B3LYP run on β-ferrous selenide in P4/nmm, tetragonal finished: Fe spin magnetic moment m_s = 3.29 μB
r²SCAN-L run on intermetallic Pd2Ga in Pnma, orthorhombic finished: V/N = 15 Å3/atom [measured: volume 14.54 Å³/atom (diffraction)]
r²SCANh run on double perovskite Sr2YbNbO6 finished: calculated minimum direct band gap = 3.57 eV
revTPSS run on orthorhombic YTiO3 finished: Ti spin magnetic moment m_s = 0.62 μB [measured: ordered moment 0.753 μB (for Ti, 2 K, neutron powder diffraction)]
PBEsol run on B20 manganese silicide in P213, cubic finished: V/N = 11 Å3/atom [measured: volume 11.82 Å³/atom (diffraction)]
LAK run on zirconium tin sulfide ZrSnS3 in Pnma, orthorhombic (remark: without LO-TO splitting) finished: highest Γ-point phonon frequency = 331 cm-1 [measured: highest zone-centre phonon 331.5 cm⁻¹ (single crystal, 5 K, Raman)]
revPBE+D3 run on Eu2 Ge2 O1 S6 Zn1 in P-421m, tetragonal finished: a-axis lattice constant = 9.280 Å, cell parameter along the c axis = 6.069 Å [measured: a = 9.397, c = 6.159 Å (powder XRD)]
B3LYP run on rock-salt CrN in Fm-3m, on the r2SCAN structure finished: calculated band-gap energy = 1.7 eV
PBE run on K2Ce(PO4)2 in I41/amd finished: a-axis lattice constant = 6.921 Å, cell parameter along the c axis = 17.934 Å [measured: a = 7.032, c = 16.68 Å (diffraction)]
r²SCANh run on MnWO4 in P2/c finished: Mn spin magnetic moment m_s = 4.16 μB [measured: ordered moment 4.5 μB (wolframite, monoclinic P2/c, for Mn, 9 K, neutron diffraction)]
r²SCAN+D3 run on Ca4PrO(BO3)3 (PrCOB) in Cm, monoclinic (remark: of the electrons alone, at long wavelengths) finished: refractive index (RI) = 1.75, Δn = 0.0327
r2SCAN run on portlandite hydrated lime finished: effective isotropic shear modulus μ = 22.5 GPa, polycrystalline elastic modulus E = 56.4 GPa, Poisson coefficient ν in the isotropic approximation = 0.254, elastic tensor component C11 = 108 GPa, elastic tensor component C12 = 34.2 GPa, elastic tensor component C33 = 46.8 GPa [measured: shear modulus 20.9 GPa (single crystal, Brillouin scattering), Young's modulus 38 GPa, Poisson's ratio 0.225 (portlandite, polycrystal average from single-crystal elastic constants, Brillouin spectroscopy), C11 102 GPa (single crystal, Brillouin scattering), C12 36.18 GPa (portlandite), C33 35.4 GPa (single crystal, Brillouin scattering)]
PBEsol, Reuss's bound at 300 K, on the crystal relaxed again in that run on bismuth manganese oxide BiMn2O5 in Pbam, orthorhombic finished: bulk modulus B_0 = 140 GPa [measured: bulk modulus 138 GPa (synchrotron powder XRD in diamond anvil cell)]
PBEsol run on chalcopyrite zinc silicon diphosphide in I-42d, tetragonal finished: formation energy per atom = -0.3 eV atom⁻¹ [measured: formation enthalpy -123.9 kJ/mol]
PBE+U run on jacobsite (Mn ferrite) finished: V/N = 12 Å3/atom [measured: volume 10.96 Å³/atom (diffraction)]
B3LYP run on MnSiO3 (manganese(II) metasilicate) in P21/c, monoclinic finished: V/N = 12 Å3/atom [measured: volume 11.39 Å³/atom (diffraction)]
PBEsol run on CsLaP4O12 in P21 finished: formation energy per atom = -2.5 eV atom⁻¹
rVV10 run on tetragonal potassium dioxide in I4/mmm, tetragonal finished: a-axis lattice constant = 3.859 Å, cell parameter along the c axis = 6.633 Å [measured: a = 5.7 Å (tI6)]
RPBE run on α-MgH2 in P42/mnm finished: V/N = 11 Å3/atom [measured: volume 10.27 Å³/atom (diffraction)]
r2SCAN run on TiOCl (titanium(III) oxide chloride) in Pmmn, orthorhombic finished: bulk modulus B_0 = 28 GPa [measured: bulk modulus 31 GPa (orthorhombic layered oxyhalide, ambient-pressure phase, 300 K, synchrotron x-ray powder diffraction)]
HSE06 run on ferroelectric LN in R3c, rhombohedral finished: calculated band-gap energy = 5.1 eV [measured: band gap 4.0 eV (trigonal)]
BEEF-vdW run on CrVO4-type indium orthovanadate finished: elastic tensor component C33 = 130 GPa, elastic tensor component C44 = 43.7 GPa, elastic tensor component C66 = 34.5 GPa
MS2 run on Cd1 Cu1 O6 Se2 in P21/c, monoclinic finished: Cu spin magnetic moment m_s = 0.69 μB
rev-vdW-DF2 run on Ba3 Ho2 P4 S16 in Pbcn, orthorhombic finished: V/N = 24 Å3/atom [measured: volume 24.58 Å³/atom (293 K, diffraction)]